Calculated properties

Formula; Space group; System; Functional; Remark; Result; experiment
Ba2LaNbO6; C2/m; -2.4% biaxial strain in the (010) plane, other dimensions held; r2SCAN; -; computed energy gap 3.65 eV; -
WMoSe4; Pmmn; -4.5% uniaxial strain along [001]; PBE+D3(BJ); -; "cell length a 3.314 Å; b-axis length 12.84 Å; cell parameter along the c axis 5.425 Å; ρ_calc 8.571 g cm⁻³; nearest-neighbor distance averaged over all atoms 2.498 Å; shortest W–neighbor distance in the first coordination shell 2.498 Å"; -
lithium niobite (LiNbO₂); -; -0.5% biaxial strain in the (11-20) plane; GW (G₀W₀@PBE); -; computed direct gap Eg,dir 2.395 eV; -
MoWTe₄; -; 2D slab; PBE; -; ionization energy 4.74 eV; -
Sn2GeSi; P-4m2; at 3 GPa; PET-MAD-S 1.6 (machine-learned potential); without LO-TO splitting; top zone-centre optical mode 348 cm-1; -
Ta2GeC; P-4m2; -; PBE; -; volume 19.0 Å³ per atom; -
BST50 (BaSrTi₂O₆); R3m; -1% biaxial strain in the (0001) plane; PBE; -; computed energy gap 2.36 eV; Ba0.5Sr0.5TiO3 (alloy, Pm-3m): optical gap 3.2 eV (film, spin-coated at 8000 rpm on Si, annealed at 850 C, Tauc plot from reflectance)
3R-tungsten disulfide; R3m; -; PBE+D3(BJ); -; volume 17.4 Å³ per atom; volume 17.74 Å³/atom (diffraction)
Y3In2Al2GaN8; Cm; +2.4% uniaxial strain along [100], other dimensions held; AM05; -; computed energy gap 1.18 eV; -
ZrO2; Pca21; -; PBE; -; volume 11.6 Å³ per atom; volume 11.28 Å³/atom (diffraction)
HgCd₄S₅; Imm2; -; PET-MAD-S 1.6+D3(BJ) (machine-learned potential); without LO-TO splitting; top zone-centre optical mode 292 cm-1; -
rock salt lithium fluoride; -; -; GW (G₀W₀@LDA); -; computed energy gap 14.87 eV; band gap 13.7 eV (rock salt, mostly low-temperature values)
TaNbSe5; Pmn21; -; PBE; -; "ρ_calc 4.334 g cm⁻³; nearest-neighbor distance averaged over all atoms 2.396 Å; cell length a 4.779 Å; b-axis length 7.003 Å; cell parameter along the c axis 15.31 Å; average first-shell bond length around the Se site 2.654 Å"; -
K5AgTe3; P-62m; -; PBEsol; -; conduction-band effective mass 0.24 m_e; -
zinc-blende AlP; F-43m; on the lattice of GaP; PW91; -; harmonic mean of the directional hole effective masses 0.338 m_e; -
VTiO₄; Pc; -1.5% biaxial strain in the (010) plane; PW91; -; computed energy gap 0.00 eV; -